Simulation summary

DFT (PBE) run on InGa3O6 [R3, rhombohedral] finished: theoretical energy band gap = 2.2 eV [experiment: In0.5Ga1.5O3 (alloy, monoclinic beta-Ga2O3 type (dominant), C2/m): band gap 4.55 eV (film)]
MACE-MPA-0 (machine-learned potential) run on Li3GaAlInO6 [Cm, monoclinic] finished: formation energy per atom = -2.2 eV per atom
DFT (r2SCAN) run on scrutinyite-type tin(IV) oxide, (100) surface plane, 7.1 Å slab finished: VBM depth below vacuum = 8.3 eV [experiment: SnO2 (P42/mnm): ionisation energy 7.9 eV]
r2SCAN+rVV10 run on ThTe2I2 [C2/m, monoclinic], 2D form, 2 layers thick finished: VBM depth below vacuum = 5.7 eV
r2SCAN+D3(BJ) run on CdI2-type magnesium diiodide, 2D form, 2 layers thick finished: theoretical direct band gap = 4.661 eV
DFT (PBE) run on WMo [Imma, orthorhombic] finished: average volume per atom = 16 Å³ per atom
DFT (PBE) run on gallium monophosphide, (110) surface plane, 9.7 Å slab finished: conduction band minimum below the vacuum level = 4.3 eV [experiment: electron affinity 3.45 eV (single crystal, (110) face, cleaved surface, approximate preliminary value, photoemission)]
DFT (r2SCAN) run on Pd2GeSi [Pmn21, orthorhombic], (100) surface plane, 6.9 Å slab finished: E_vac − EF = 4.5 eV
LAK run on monoclinic zirconium(IV) oxide, (001) surface plane, 10.4 Å slab finished: VBM depth below vacuum = 7.4 eV
DFT (r2SCAN) run on Ti4CN [I-4m2], (100) surface, 4.2 Å film finished: average DOS within approximately ±0.2 eV of the Fermi level = 0.747 states/eV per atom
PBE+D3 run on K2Na3Cl5 [I4/mmm, tetragonal], (100) surface plane, 8.4 Å slab finished: conduction band minimum below the vacuum level = 1.7 eV
r2SCAN+D3(BJ) run on Ga2Al3P2As3 [Cm] (remark: doubtful: it includes the strain energy of another functional's geometry) finished: formation energy per atom = -0.6 eV per atom
MEAM (force field) run on MgAl7 [R-3m, rhombohedral] finished: G_Hill = 27.93 GPa, VRH-averaged elastic modulus E = 74.08 GPa, single-crystal elastic constant C11 = 105.3 GPa, single-crystal elastic constant C12 = 50.69 GPa, single-crystal elastic constant C13 = 53.29 GPa, single-crystal elastic constant C33 = 114.7 GPa
HSE06@PBE run on B4N3P [R-3m] finished: theoretical direct band gap = 3.946 eV
DFT (PBE) run on cubic zinc monosulfide finished: average volume per atom = 20 Å³ per atom [experiment: volume 19.78 Å³/atom (diffraction)]
r2SCAN+D3(BJ) run on Mo4S7Se [P3m1, trigonal], As incorporated on the S sublattice (site 3 of 7), 14.3% As doping finished: lattice parameter along the a axis = 3.182 angstrom, c-axis length = 25.03 angstrom, ⟨d⟩ from the doped site to its 3 NNs = 2.617 angstrom, change in average atomic volume = 0.691 %
MACE-MPA-0 (machine-learned potential) run on MoSi2-type Au2Al [I4/mmm], (001) surface, 8.8 Å film finished: γ_surf = 1.0 J/m²
DFT (PBE) run on PtPdSi2 [Pmn21, orthorhombic] finished: formation energy per atom = -0.6 eV per atom
DFT (LDA) run on Al2CO [P-6m2], neutral Al vacancy (next to 3 C and 2 O), 32-atom cell, from the pure elements (remark: doubtful: it includes the strain energy of another functional's geometry) finished: defect formation energy = 6.1 eV
r2SCAN+rVV10 run on W3MoSe4TeS3 [Pm] (remark: doubtful: it includes the strain energy of another functional's geometry) finished: energy of mixing ΔE_mix (reference states: W3MoSe4Te4 and W3MoSe4S4, both in space group Pm) = 9.767 meV atom⁻¹
hybrid DFT (HSE06) run on Ga2BAl3N6 [P31m] finished: theoretical largest spacing between adjacent energy levels near the Fermi level = 4.786 eV, theoretical electronic gap between occupied and empty levels = 4.786 eV
DFT (r2SCAN) run on FeB [Pnma], (001) surface, 9.9 Å film finished: theoretical energy band gap = 0.0 eV [experiment: bulk FeB (Pnma): band gap 0 eV (a metal, no gap)]
DFT (PBEsol) run on In2NAs [P3m1], (11-20) surface, 3.9 Å film finished: VBM depth below vacuum = 5.1 eV
vdW-DF run on 2H-vanadium(IV) sulfide, 2D form, 2 layers thick finished: E_vac − EF = 5.9 eV
MS2 run on aluminium, slab cut parallel to the (311) plane, with a thickness of about 11 Å finished: average DOS within approximately ±0.2 eV of the Fermi level = 0.413 states/eV per atom
DFT (PBEsol) run on Zr3SiGe2N8 [C2, monoclinic] (remark: doubtful: it includes the strain energy of another functional's geometry) finished: energy of mixing ΔE_mix (reference states: Zr3Ge3N8 and Zr3Si3N8, both in space group C2) = 34.11 meV atom⁻¹
DFT (r2SCAN) run on Na4Se5S [Cm, monoclinic] (remark: doubtful) finished: directional harmonic mean hole mass ⟨1/mh*⟩⁻¹ = 1.241 m_0
HSE06@PBE run on stannic sulfide [I-42d, tetragonal], (110) surface plane, 13.0 Å slab finished: theoretical direct band gap = 2.514 eV [experiment: bulk SnS2 (CdI2 type (C6), P-3m1): smallest direct gap 2.88 eV (direct transition, optical absorption)]
DFT (LDA) run on 3R-tungsten(IV) sulfide [R3m, rhombohedral], 2D form, 4 layers thick (remark: doubtful) finished: conduction band minimum below the vacuum level = 4.2 eV
SCAN run on Pb2SSe [P3m1, trigonal], (11-20) surface plane, 5.0 Å slab finished: VBM depth below vacuum = 4.6 eV
DFT (PBEsol) run on wolfram finished: average DOS within approximately ±0.2 eV of the Fermi level = 0.452 states/eV per atom, average vF = 8.252 10⁵ m/s
DFT (PBEsol) run on Sr2ScVO6 [I4/m], (100) surface, 8.3 Å film finished: γ_surf = 1.0 J/m²